| Compound | Symmetry | System | Functional | Remark | Result | observed |
|---|---|---|---|---|---|---|
| K<sub>2</sub>TaNbSe<sub>6</sub> | Fm-3m | at 4 gigapascals | DFT-r2SCAN | - | cell parameter a 10.01 Å; volumetric mass density 5.469 g cm⁻³; mean nearest-neighbour distance 2.706 Å | - |
| vanadium monoxide (VO) | I4/mmm | at 2 gigapascals | rSCAN | - | largest single-site spin moment (m<sub>max</sub>) 2.493 Bohr magnetons | - |
| ZrTiMoN<sub>3</sub> | P3m1 | - | DFT (LDA) | - | near-Fermi-level density of states (DOS, window half-width ≈ 0.2 eV) 0.489 states/eV per atom | - |
| InAlAsBi | Pmm2 | - | MACE-MPA-0+D3(BJ) (machine-learned potential) | - | cell volume per atom 29.9 A^3/atom | - |
| BaCaW<sub>2</sub>O<sub>8</sub> | I-4 | (001) plane strained biaxially by -1.5%, remaining dimensions unchanged | HSE06@PBE | - | computed minimum direct energy gap 6.141 eV | - |
| Ge<sub>3</sub>Si<sub>3</sub>N<sub>8</sub> | R3 | - | PBE+D3(BJ) | - | electron effective mass 0.33 m0 | - |
| SnCdZn2O4 | Pm | - | PBE+D3(BJ) | doubtful: it includes the strain energy of another functional's geometry | ΔH<sub>f</sub> -1.23 eV/atom | - |
| MoTaW<sub>2</sub> | P4/mmm | - | DFT-PBE | - | computed bandgap 0.00 eV | - |
| Cu4Al3 | C2/m | -1% biaxial strain in the (001) plane | DFT (LDA) | - | near-Fermi-level density of states (DOS, window half-width ≈ 0.2 eV) 0.250 states/eV per atom | - |
| Mg<sub>3</sub>SeTe<sub>2</sub> | P3m1 | -1% (0001) biaxial strain | DFT-PBEsol | - | elastic strain energy 1.343 meV atom⁻¹; average in-plane normal stress (+ tensile, − compressive) -0.685 GPa | - |
| InAlPSb | R3m | - | DFT-PBE | doubtful: the gap is so narrow that the bands may be crossed or inverted | computed bandgap 0.05 eV | - |
| TiZn<sub>2</sub> | Fd-3m | - | DFT-r2SCAN | - | near-Fermi-level density of states (DOS, window half-width ≈ 0.2 eV) 0.425 states/eV per atom; spin polarization near the Fermi level 20.21 %; Hill-averaged shear modulus G<sub>H</sub> 79.10 GPa; polycrystalline Young's modulus (Hill) 194.2 GPa; elastic stiffness constant C<sub>11</sub> 219.9 GPa; elastic stiffness constant C<sub>12</sub> 68.26 GPa | - |
| 1T-TaSe2 | P-3m1 | +1% biaxial strain in the (0001) plane | optB88-vdW | - | computed bandgap 0.00 eV | unstrained TaSe2 (2H, P63/mmc): band gap 0 eV (a metal, no gap) |
| In<sub>2</sub>SeS | - | two-dimensional (2D) nanosheet | revPBE+D3(BJ) | doubtful | VBM depth below vacuum 6.26 eV | - |
| Zr<sub>2</sub>CoNiIn | Cmmm | - | PET-OMat-S (machine-learned potential) | - | softest optical mode frequency at q = 0 (negative if unstable) 95.25 1/cm | - |
| tungsten disulfide (WS<sub>2</sub>) | - | two-dimensional (2D) nanosheet | PET-MAD-S 1.6+D3(BJ) (machine-learned potential) | without LO-TO splitting | highest-frequency Γ mode without LO–TO splitting 412 1/cm | - |
| MnVAsP | P3m1 | - | rSCAN | doubtful | net spin moment 0.48 μB per atom | - |
| Li2TiWO6 | R3 | - | PET-OMAD-S (machine-learned potential) | - | cell volume per atom 10.0 A^3/atom | - |
| LiPbTiH<sub>6</sub> | F-43m | (001) plane strained biaxially by +2%, remaining dimensions unchanged | DFT-PBE | - | near-Fermi-level density of states (DOS, window half-width ≈ 0.2 eV) 0.426 states/eV per atom; largest single-site spin moment (m<sub>max</sub>) 0.253 Bohr magnetons; elastic strain energy 2.383 meV atom⁻¹; average in-plane normal stress (+ tensile, − compressive) 1.529 GPa | - |
| InGaAlAs<sub>3</sub> | P3m1 | - | GFN1-xTB (tight binding) | - | bulk modulus B<sub>0</sub> 60 GPa | - |
| ZrCu | Pm-3m | -1.5% (001) biaxial strain | CHGNet 0.3.0 (machine-learned potential) | - | cell volume per atom 17.5 A^3/atom | - |
| β-iron monoboride | Pnma | ferromagnetic | DFT-PBE | - | cell volume per atom 8.0 A^3/atom | FeB (Pnma): volume 8.23 Å³/atom (300 K, diffraction) |
| Mg2CrWO8 | Amm2 | - | DFT-PBEsol | - | computed minimum direct energy gap 2.592 eV | - |
| In<sub>2</sub>Ga<sub>6</sub>Te<sub>3</sub>Se<sub>5</sub> | P3m1 | at 1 gigapascals | HSE06@PBE | - | computed minimum direct energy gap 1.035 eV | - |